Simulation summary

When PdNiSi2 (P21/m, No. 11) is calculated with SevenNet-l3i5 (machine-learned potential) (remark: without LO-TO splitting), the highest Γ-point phonon frequency is 364 cm-1. When delafossite CuInO2 (R-3m) (-0.8% biaxial strain in the (11-20) plane) is calculated with SevenNet-l3i5 (machine-learned potential) (remark: without LO-TO splitting), the highest Γ-point phonon frequency is 633 cm-1. As measured, unstrained CuInO2 (3-layer polytype, R-3m) has a highest zone-centre phonon of 678 cm⁻¹ (powder, Raman). We ran LDA on Ge3Si3N8 (Imm2, No. 44) (remark: without LO-TO splitting) and found that its highest Γ-point phonon frequency is 924 cm-1. When a sheet of HfSe2 (on the lattice of HfS2) is calculated with PBEsol (remark: without LO-TO splitting), the highest Γ-point phonon frequency is 239 cm-1. We ran SevenNet-l3i5+D3(BJ) (machine-learned potential) on sodium lanthanum titanate (I-42m, No. 121) (remark: without LO-TO splitting) and found that its highest Γ-point phonon frequency is 813 cm-1. When ZrSi3C4 (P3m1) is calculated with PET-MAD-S 1.6 (machine-learned potential) (remark: without LO-TO splitting), the highest Γ-point phonon frequency is 925 cm-1. When Sb2Se2Te (R3m, No. 160) is calculated with PET-OMat-S+D3(BJ) (machine-learned potential) (remark: without LO-TO splitting), the highest Γ-point phonon frequency is 191 cm-1. We ran LDA on Hg2La (P6/mmm, No. 191) (remark: without LO-TO splitting) and found that its highest Γ-point phonon frequency is 123 cm-1. We ran MACE-MPA-0+D3(BJ) (machine-learned potential) on cuprous oxide (Pn-3m, No. 224) ([001] axis strained by +1.5%, remaining dimensions unchanged) (remark: without LO-TO splitting) and found that its highest Γ-point phonon frequency is 618 cm-1. Experimentally, unstrained Cu2O (cuprite, Pn-3m) has a highest zone-centre phonon of 605 cm⁻¹ (single crystal, infrared reflectance with Kramers-Kronig transformation). When ScInGaN3 (C2/m) is calculated with PET-OMat-S (machine-learned potential) (remark: without LO-TO splitting), the highest Γ-point phonon frequency is 626 cm-1. When Al2GaAs3 (P3m1, No. 156) (+0.8% strain applied along the [1-100] axis) is calculated with PBEsol (remark: without LO-TO splitting), the highest Γ-point phonon frequency is 368 cm-1. When HgCdS2 (P-4m2, No. 115) (-1.5% equibiaxial strain in (001)) is calculated with Stillinger-Weber (force field) (remark: without LO-TO splitting), the highest Γ-point phonon frequency is 372 cm-1.